Simulation summary

alpha-Na2B4O7 (#2) by r2SCANh => atomic volume 11.2 Å³ per atom [experiment: volume = 10.13 Å³/atom (diffraction)]